compound	space group	case	method	remark	formation energy from the elements [eV atom⁻¹]	experimental value
monoclinic HfZrS4	P2/m, #10	atomically thin sheet, 1 layer	PBEsol	doubtful: it includes the strain energy of another functional's geometry	-1.59	-
orthorhombic Hf2TiC3	Cmmm, #65	-	r2SCAN	-	-1.06	-
r-TiAl2	-	-	PET-OMAD-S (machine-learned potential)	-	-0.43	-
LaScTa2O8	Cm	-	revPBE	doubtful: it includes the strain energy of another functional's geometry	-2.99	-
trigonal In6SbAs2P3	P31m, #157	-	WC	-	-0.15	-
cubic CaSn3Se4	Pm-3m, #221	-	r2SCAN	-	-0.89	-
orthorhombic Ga4AlSb5	Imm2, #44	-	PBE	-	-0.17	-
monoclinic Ta3NbP4	C2, #5	-	WC	doubtful: it includes the strain energy of another functional's geometry	-1.05	-
Zn2SiO4	I-42d	-	PBE	doubtful: it includes the strain energy of another functional's geometry	-1.99	Zn2SiO4 (trigonal, R-3): formation enthalpy = -1642 kJ/mol, or -2.431 eV/atom
SnGe3	R3m	-	PBE	-	0.04	-
rhombohedral TaS2	R-3m, #166	-	PBE+D3(BJ)	-	-1.15	TaS2 (P63/mmc): formation enthalpy = -354 kJ/mol (powder, Kubaschewski's thermochemical tables)
rhombohedral SnSi3	R3m, #160	-	PBE	-	0.14	-
orthorhombic W5Mo2	Fmmm, #69	-	PBEsol	-	0.00	-
perovskite BaSnO3	-	-	PBE	-	-2.12	-
HfSTe	P3m1	-	PET-OMAD-S (machine-learned potential)	doubtful: it includes the strain energy of another functional's geometry	-1.21	-
TaNbAl6	C2/m	-	optB88-vdW	doubtful: it includes the strain energy of another functional's geometry	-0.37	-
orthorhombic CoRuNi3Si10	Imm2, #44	-	r2SCAN	-	-0.40	-
hexagonal HfZr	P-6m2, #187	-	PET-OMat-S (machine-learned potential)	-	0.00	-
Mg5ZnSi2O10	C2/m	-	SevenNet-l3i5 (machine-learned potential)	-	-2.58	-
monoclinic Bi2InSbTe6	Pm, #6	-	PBE+D3	doubtful: it includes the strain energy of another functional's geometry	-0.22	-
monoclinic TiSnS4	C2/m, #12	atomically thin sheet, 1 layer	PBE+D3(BJ)	-	-0.80	-
rhombohedral BiSbSTe2	R3m, #160	-	PET-MAD-S 1.6+D3(BJ) (machine-learned potential)	-	-0.27	-
orthorhombic Ge7Sn3	Imm2, #44	-	PBEsol	-	0.04	-
monoclinic Sr2HfZrN4	C2/m, #12	-	LDA	doubtful: it includes the strain energy of another functional's geometry	-1.99	-